Computed values

Measurements on GeSe (R3m) find c = 10.01 Å (powder XRD). Measurements on GeSe (orthorhombic, Pnma) find a density of 5.6 g/cm³ (298 K). With PBEsol, we obtain for rhombohedral germanium(II) selenide (space group R3m) a crystal density of 5.748 g/cm³, a nearest-neighbor distance averaged over all atoms of 2.662 angstrom, a lattice parameter along the a axis of 3.919 angstrom, a c-axis length of 9.880 angstrom and an average nearest-neighbor distance at the 6-coordinate Se site of 2.805 angstrom.
With GW (G₀W₀@PBE), we obtain for LaYAl2O6 (space group P-3m1) a computed min. direct gap of 5.506 eV.
Calculations on RuCo3 (space group P-6m2) with r2SCAN yield a net magnetic moment μ of 1.50 μ_B/atom.
Calculations on ordered AlAs0.25Sb0.75 (space group P-4m2) with revPBE (remark: doubtful: it includes the strain energy of another functional's geometry) yield a ΔHf of -0.24 eV atom⁻¹.
With PBEsol, we obtain for Ti2AgCu (space group P4mm) ((001) in-plane biaxial strain of +1.5%, no out-of-plane cell relaxation) (remark: doubtful: it includes the strain energy of another functional's geometry) an elastic strain energy of 22.04 meV atom⁻¹.
With LDA, we obtain for Hf2TaC3 (space group C2/m) (50% unlike-species pairs, C2/m ordering) a DOS within ~0.4 eV of EF of 0.222 states/eV per atom.
Calculations on MnFePdNi5 (space group P4/mmm) with PBEsol yield a DOS within ~0.2 eV of EF of 0.761 states/eV per atom, a degree of spin polarisation around EF of -35.82 % and a largest on-site spin moment of 3.249 μB.
With PET-OMat-S+D3(BJ) (machine-learned potential), we obtain for Cd2Sb2O7 (space group Fd-3m) (-2% biaxial strain in the (001) plane) a volume per atom of 12.4 Å^3/atom.
With PBEsol, we obtain for TiW (space group P21/m) ((001) in-plane biaxial strain of +1.5%, no out-of-plane cell relaxation) a nearest-neighbor distance averaged over all atoms of 2.712 angstrom, a minimum first-shell distance around W of 2.702 angstrom and a maximum distance from W to its first-shell neighbors of 3.282 angstrom.
Measurements on unstrained MnZn3 (α) find an ordered moment of 2.5 μB (for Mn, neutron diffraction). With PBE, we obtain for MnZn3 (space group P4/mmm) ((001)-plane biaxial strain: -0.8%) a DOS within ~0.4 eV of EF of 0.424 states/eV per atom and a largest on-site spin moment of 2.637 μB.
Calculations on In2Ga2NAs3 (space group Pm) ((100)-plane biaxial strain: +0.5%) with PET-MAD-S 1.6 (machine-learned potential) yield a volume per atom of 22.2 Å^3/atom.
Calculations on InScAl2N4 (space group P-42m) with PBEsol yield a volume per atom of 12.5 Å^3/atom.
With PBE, we obtain for Lu2Ni3Si5 (space group Ibam) (+1% uniaxial strain along [010]) a maximum distance from Si to its first-shell neighbors of 2.564 angstrom and an average Poisson strain of -0.330 %.
With PBE+U, we obtain for Ba2CrVO6 (space group Fm-3m) a lattice parameter along the a axis of 7.978 angstrom.
Calculations on Ge4SSe2Te (space group Pm) (+2% biaxial strain in the (001) plane) with rev-vdW-DF2 yield a hole effective mass (harmonic mean over directions) of 0.864 mₑ, an elastic strain energy of 4.757 meV atom⁻¹ and an average of the two in-plane principal stresses (tension taken as positive) of 1.541 GPa.
Calculations on breithauptite (NiSb) (space group P63/mmc) (+2% uniaxial strain along [0001], other dimensions held) with PBEsol yield a DOS within ~0.2 eV of EF of 0.501 states/eV per atom, an average electron speed at the Fermi level of 6.222 10⁵ m/s, an elastic strain energy of 3.581 meV atom⁻¹ and an applied uniaxial stress (σ > 0 for tension) of 3.702 GPa.
Calculations on TiSn2SSe5 (space group P3m1) with r2SCAN+D3(BJ) (remark: doubtful: the gap is so narrow that the bands may be inverted) yield a hole effective mass (harmonic mean over directions) of 0.183 mₑ.
With vdW-DF, we obtain for Cs2PtH6 (space group Fm-3m) a bulk modulus B of 14 GPa.
With revTPSS, we obtain for Sr2IrPdO6 (space group I4/m) (constrained to the Sr2IrNiO6 lattice) a DOS within ~0.2 eV of EF of 0.451 states/eV per atom, a degree of spin polarisation around EF of -55.78 % and a largest on-site spin moment of 0.986 μB.
Calculations on TaVN2 (space group Pmm2) (-3% uniaxial strain along [100]) with PBE yield a lowest optical phonon frequency at Γ (imaginary shown as negative) of 234.4 cm⁻¹.
Experimentally, unstrained HfC (face-centred cubic, Fm-3m) has a density of 12.7 g/cm³ (theoretical density). Calculations on rock-salt hafnium(IV) carbide (space group Fm-3m) ((110)-plane biaxial strain: -1.5%) with PBE yield a crystal density of 12.81 g/cm³, a nearest-neighbor distance averaged over all atoms of 2.294 angstrom, a minimum first-shell distance around Hf of 2.294 angstrom, a maximum distance from Hf to its first-shell neighbors of 2.320 angstrom and an out-of-plane strain normal to (110) of 0.791 %.
Calculations on Ga6TeS2Se3 (space group P321) with PBE+D3(BJ) yield a lattice parameter along the a axis of 6.524 angstrom, a c-axis length of 16.03 angstrom, a crystal density of 4.762 g/cm³, a nearest-neighbor distance averaged over all atoms of 2.442 angstrom, a minimum first-shell distance around Ga of 2.372 angstrom and a maximum distance from Ga to its first-shell neighbors of 2.655 angstrom.
Calculations on PAsO4 (space group Pnma) ((100)-plane biaxial strain: -3%) with rev-vdW-DF2 yield an elastic strain energy of 11.40 meV atom⁻¹ and an average of the two in-plane principal stresses (tension taken as positive) of -4.711 GPa.
With HSEsol, we obtain for a two-dimensional crystal of copper indium selenide a CBM depth below vacuum of 4.07 eV.
As measured, unstrained NiF2 (P42/mnm) has a density of 4.7 g/cm³ (298 K). As measured, unstrained NiF2 (rutile, P42/mnm) has a = 4.65, c = 3.083 Å. Calculations on rutile nickel difluoride (space group P42/mnm) (-0.8% uniaxial deformation along [110]) with PBEsol yield a lattice parameter along the a axis of 4.617 angstrom, a c-axis length of 3.056 angstrom, a crystal density of 4.929 g/cm³, a nearest-neighbor distance averaged over all atoms of 1.978 angstrom, a minimum first-shell distance around Ni of 1.971 angstrom and a maximum distance from Ni to its first-shell neighbors of 2.001 angstrom.
With HSE06@PBE, we obtain for a sheet of HSnPO3 a computed min. direct gap of 5.340 eV.
With PBE+D3(BJ), we obtain for ordered ReS1.25Se0.75 (space group P3m1) a DOS within ~0.4 eV of EF of 0.714 states/eV per atom.
In the lab, unstrained Ba2MnMoO6 (Fm-3m) shows an ordered moment of 3.87 μB (for Mn, 1.5 K, neutron powder diffraction). Calculations on Ba2MnMoO6 (space group Fm-3m) ((001)-plane biaxial strain: +1.5%) with RPBE yield a largest on-site spin moment of 3.729 μB.
With SevenNet-l3i5 (machine-learned potential), we obtain for CoPt2Ni (space group Pmmm) ((001)-plane biaxial strain: -1.5%) an elastic strain energy of 7.657 meV atom⁻¹ and an average of the two in-plane principal stresses (tension taken as positive) of -6.132 GPa.
Experimentally, Pt3Fe (disordered, Fm-3m) has a saturation moment per atom of 1 μB (disordered by plastic deformation, 24.9 at.% Fe). With PW91, we obtain for L12 Pt3Fe (remark: not the ground state) a net magnetic moment μ of 1.08 μ_B/atom.
Calculations on BaSrNb2O6 (space group Fm-3m) with SevenNet-l3i5 (machine-learned potential) yield a lowest optical phonon frequency at Γ (imaginary shown as negative) of 65.89 cm⁻¹.
Calculations on BaCd2S3 (space group Cmmm) (under 1 GPa) with LDA yield a DOS within ~0.2 eV of EF of 0.141 states/eV per atom.